A film with its surfaces parallel to the (110) planes of LiCl (thickness ~7 Å, Ag replacing the outermost Li atoms) was studied in r2SCAN meta-GGA, where its CBM depth below vacuum equals 3.71 eV. ZrMo2WTe8 (Pm) was studied in PET-OMat-S (machine-learned potential) (remark: doubtful: it includes the strain energy of another functional's geometry), where its E_f equals -0.29 eV per atom. zincblende AlN was studied in DFT (PBEsol), where its lattice constant a equals 4.380 angstrom, its ρ equals 3.240 g/cm^3, its average distance from each atom to its closest neighbor equals 1.897 angstrom and its shortest interatomic distance equals 1.897 angstrom. Experimentally, it has a = 4.37 Å (zincblende). Experimentally, AlN (wurtzite, P63mc) has a density of 3.3 g/cm³ (298 K). Within PET-OMat-S (machine-learned potential), a 3C-Ag(111) slab (9.6 Å thin film) is found to have a surface energy γ of 0.70 J m-2. As measured, Ag (Fm-3m) has a mean surface energy of 1.14 J/m² (crystal-vapor). Within DFT (PBE), ordered PtGe0.5Si0.5 (Pmn2_1) is found to have a lattice constant a of 3.652 angstrom, a unit-cell parameter b of 5.796 angstrom, a c of 6.073 angstrom, a ρ of 12.68 g/cm^3, an average distance from each atom to its closest neighbor of 2.477 angstrom and a shortest interatomic distance of 2.435 angstrom. Within SevenNet-0 (machine-learned potential), Rb2CdHgF6 (Fm-3m) is found to have a VRH shear modulus G of 16.39 GPa, an isotropic Young's modulus in the Voigt–Reuss–Hill (VRH) scheme of 44.38 GPa, a highest Gamma-point phonon wavenumber of the calculated cell of 446.3 1/cm, a νH of 0.354, a speed of sound (longitudinal, polycrystalline) of 3.731 km s⁻¹ and a polycrystalline transverse sound velocity of 1.775 km s⁻¹. TiSi (Fm-3m) was studied in DFT (PBEsol), where its electronic DOS in a window of about ±0.2 eV centered on the Fermi energy equals 0.311 states/eV per atom and its mean Fermi velocity ⟨vF⟩ equals 3.400 10⁵ m/s. Antimony at a substitutional site in t-Te (Sb doping level: 3.7%) was studied in rev-vdW-DF2, where its theoretical HOMO-LUMO gap equals 0.000 eV. Gallium substituting for boron in Mo3B2 (P4/mbm) (substituted fraction x = 1/12) was studied in DFT (PBE), where its substitution energy equals 2.13 eV. Within SevenNet-0+D3(BJ) (machine-learned potential), aluminum substituting for zirconium in ordered Hf0.5Zr0.5S2 (P-3m1) (substituted fraction x = 1/4) is found to have a substitution energy of 2.24 eV. Ba2Te3 (I41md) was studied in DFT (PBE), where its volume per atom equals 39.5 Å³/atom. Within DFT (PBEsol), the (10-10) surface of TaW2 (P-3m1) (3.9 Å film) (remark: doubtful: it includes the strain energy of another functional's geometry) is found to have a surface energy γ of 3.57 J m-2. The (010) surface of marcasite-type FeSe2 (Pnnm) (17.4 Å film) was studied in DFT (PBEsol) (remark: doubtful), where its E_vac − E_VBM equals 4.90 eV. A neutral mercury-on-manganese antisite defect in HgMnO3 (Pm-3m) (40-atom host supercell, chemical potentials taken from the elemental phases) was studied in DFT-LDA (remark: doubtful: it includes the strain energy of another functional's geometry), where its energy of formation equals 6.93 eV. Within HSE06@PBE, a MgZn5O6(10-10) slab (P31m) (14.8 Å thin film) is found to have a theoretical band-gap energy of 3.05 eV. A free-standing 2D crystal of Hf3ZrSe7Te (Cm) (1L nanosheet) was studied in DFT-LDA, where its theoretical band-gap energy equals 0.00 eV. A neutral phosphorus vacancy in Al2NP (P3m1) (-2% biaxial strain in the (0001) plane of the ordered structure, 36-atom supercell) was studied in PBE+D3 (remark: doubtful), where its total magnetic moment per cell equals 0.000 Bohr magnetons and its maximum spin magnetic moment on a single atom equals 0.000 Bohr magnetons. Within rigid-ion Morse (force field), the (010) surface of Mg2ZnO3 (Immm) (4.3 Å film) is found to have a surface energy γ of 1.06 J m-2. an Ir2B3(100) slab (C2/m) (5.2 Å thin film) was studied in PET-MAD-S 1.6 (machine-learned potential), where its surface energy γ equals 1.79 J m-2. Within MACE-MPA-0 (machine-learned potential), a neutral tellurium vacancy in wurtzite MgTe (P6_3mc) (in the tellurium-rich limit, using a cell of 36 atoms) is found to have an energy of formation of 3.74 eV. Silicon substituting for germanium in YRh2Ge2 (I4/mmm) (Si doping level: 25%) was studied in r²SCAN+SOC, where its electronic DOS in a window of about ±0.4 eV centered on the Fermi energy equals 0.446 states/eV per atom. a Cd2ZnSSe2(100) slab (I-4m2) (10.5 Å thin film) was studied in DFT-LDA, where its E_vac − E_VBM equals 5.76 eV. Within DFT (PBEsol), a PbSn4Se5(100) slab (I4/mmm) (4.2 Å thin film) is found to have an average distance from each atom to its closest neighbor of 2.759 angstrom, a slab thickness d between the centres of the outermost atoms of 2.203 angstrom and a shortest interatomic distance of 2.747 angstrom. Within rev-vdW-DF2, a free-standing 2D crystal of ordered HfS0.5Se1.5 (Pm) (2 layers thick) is found to have a CBM depth below vacuum of 5.27 eV. Bi substituting for Se (next to 3 Ge) in a sheet of GeSb2Se4 (1 in 16) was studied in DFT (PBEsol) (remark: doubtful), where its workfunction equals 4.84 eV. Within PET-OMAD-S (machine-learned potential), the (100) surface of SnP (I4mm) (9.7 Å film) is found to have a surface energy γ of 0.73 J m-2. Within DFT (PBEsol), a Ba2LaTaO6(010) slab (C2/m) (6.0 Å thin film) is found to have a CBM depth below vacuum of 2.26 eV. Within DFT (PBE), a neutral Pb vacancy in SnPbSi6 (R3m) (32-atom cell) is found to have a theoretical HOMO-LUMO gap of 0.000 eV. Within HSE06 hybrid DFT, Mg2TiGeO6 (R3) is found to have a theoretical band-gap energy of 4.83 eV. an ordered Hf0.5Ti0.5O2(010) slab (P2_1/m) (7.3 Å thin film) was studied in SCAN (remark: doubtful: the cells may differ in a second way, such as a distortion that only some of them made, so their differences needn't come from the stated change), where its CBM depth below vacuum equals 3.94 eV. Within DFT-LDA, a PbSi7(11-20) slab (R3m) (9.9 Å thin film) is found to have an electronic DOS in a window of about ±0.2 eV centered on the Fermi energy of 0.273 states/eV per atom. Ga substituting for Sn in Li2ZnSnS4 (I-4) (1 in 4) was studied in DFT (PBEsol), where its theoretical maximum bandgap in the neighbourhood of the Fermi energy equals 2.067 eV and its theoretical HOMO-LUMO gap equals 0.000 eV. Experiment gives undoped Li2ZnSnS4 (Pc) a band gap of 2.87 eV (powder, diffuse reflectance).